Calculated properties

Within r2SCAN+rVV10, PbMgMn2O6 (space group R-3) is found to have a net magnetic moment of 0.00 μB/atom.

Within r2SCAN+U, NiAlCrO<sub>4</sub> (space group P4<sub>1</sub>22) is found to have a volume of 9.7 Å³/atom.

LiYbAs (space group P-62m) (no spin) was studied in r²SCAN, where its bulk modulus equals 52 GPa.

Within r²SCAN, orthorhombic bismuth metasilicate (space group Cmc2<sub>1</sub>) is found to have a formation energy of -1.99 eV/atom.

RbLa(CO<sub>3</sub>)<sub>2</sub> (space group R-3m) was studied in r²SCAN, where its calculated band gap equals 4.50 eV.

Within r2SCAN+U, NaFeO2 (space group C2) is found to have a net magnetic moment of 0.00 μB/atom. Experimentally, NaFeO2 (R-3m) has a saturation moment per atom of 1.25 μB (in a saturating field, pulsed-field magnetization to 25 T).

Within G₀W₀@r2SCAN, double perovskite Ba<sub>2</sub>MgMoO<sub>6</sub> is found to have an excess of the least direct gap over the band gap by G0W0 from r2SCAN of 0.06 eV.

CsF<sub>2</sub> (space group I4/mmm) was studied in r²SCAN, where its net magnetic moment equals 0.00 μB/atom.

Within HSE06, PTeO<sub>4</sub>F (space group P4/n) is found to have a calculated band gap of 5.84 eV.

ZnBe<sub>2</sub>N<sub>2</sub> (space group I4/mmm) was studied in r²SCAN, where its net magnetic moment equals 0.00 μB/atom.

Within r2SCAN+D3, C (space group Fd-3m) is found to have a density of 3.56 g/cm³ and an energy above competing phases of 96 meV/atom. Measurements on it find a density of 3.513 g/cm³ (diamond, theoretical density).

Within r2SCAN+rVV10, MgRuSn4 (space group I4/mcm) is found to have a formation energy of -0.21 eV/atom.

Within r²SCAN, V2SnC MAX phase (space group P63/mmc) is found to have a net magnetic moment of 0.00 μB/atom.

TmMgPt2 (space group Fm-3m) was studied in PBE, where its volume equals 18.5 Å³/atom.

Within r2SCAN+rVV10, Cs<sub>2</sub>Al<sub>5</sub>F<sub>17</sub> (space group Immm) is found to have a volume of 14.0 Å³/atom.

Ba<sub>3</sub>Pt<sub>3</sub>F<sub>16</sub> (space group P-1) was studied in GW (G₀W₀@HSE06), where its calculated band gap equals 5.63 eV.